Computed values

compound; symmetry; case; observed; theory; remark; formation energy from the elements [eV atom⁻¹]
MgO16P4Si2Zn; C2/m, no. 12; -; -; SevenNet-0 (machine-learned potential); -; -2.32
KZnCl3; Pm-3m; -; -; HSE06; -; -1.56
Cr2Re3; P4/mmm, no. 123; -; -; WC; doubtful: it includes the strain energy of another functional's geometry; 0.10
Cl6Cu2InTl; R-3, no. 148; -; -; HSE06; -; -0.96
Ga3Al3P4N2; P3m1; -; -; TM; doubtful: the cell isn't fully relaxed; -0.40
Cu2Ni5; Immm, no. 71; -; -; PET-OMat-S (machine-learned potential); -; 0.03
Ti6Ga2P; P-62m; -; -; WC; doubtful: it includes the strain energy of another functional's geometry; -0.69
SnTiS3Te; P3m1; -; -; LAK; doubtful: it includes the strain energy of another functional's geometry; -0.74
Pt2S6SeTa2Te; Cm, no. 8; -; -; HSE06; doubtful: it includes the strain energy of another functional's geometry; -0.63
C20H8Se2; P21/c; -; -; SevenNet-0+D3(BJ) (machine-learned potential); doubtful: it relaxed to a cell whose proportions differ from the given one's by over 8%; 0.03
Co3GeMn2; P-3m1, no. 164; -; -; SCAN; doubtful: it includes the strain energy of another functional's geometry; -0.30
Mo4VSTe9; Cm; -; -; r2SCAN+rVV10; -; -0.35
LuInS3; Cmc21; -; -; r2SCAN; doubtful: it includes the strain energy of another functional's geometry; -1.52
OY2; I41/amd, no. 141; -; -; r2SCAN; -; -2.10
ZrTeFI; R3m; R3m order with 55% unlike pairs; -; LDA; doubtful: it includes the strain energy of another functional's geometry; -1.98
InIr2Mo; P4/mmm, no. 123; -; -; PET-MAD-S 1.6 (machine-learned potential); -; -0.21
Cl6Cs2Th; Fm-3m, no. 225; -; Cl6Cs2Th (P-3m1): formation enthalpy -2128 kJ/mol (298 K, solution calorimetry in hydrochloric acid); r2SCAN; -; -2.49
BiSbOS2; Cmc21; -; -; HSE06; doubtful: it includes the strain energy of another functional's geometry; -0.54
AgMnSc2; P4/mmm, no. 123; -; -; PBEsol; -; -0.13
CuNi6Pt; P4/mmm, no. 123; -; -; LDA; doubtful: it includes the strain energy of another functional's geometry; 0.00
InLa2Pt4Si3; P-4m2, no. 115; -; -; r2SCAN; -; -1.10
B4Lu2Pd5; Fmmm, no. 69; -; -; HSE06; -; -0.43
Sc4SeTe3; Cmmm, no. 65; 42% unlike-species pairs, Imma ordering; -; LDA; doubtful: it includes the strain energy of another functional's geometry; -1.31
F6MgZr; P4/mmm, no. 123; -; -; SevenNet-0 (machine-learned potential); -; -3.35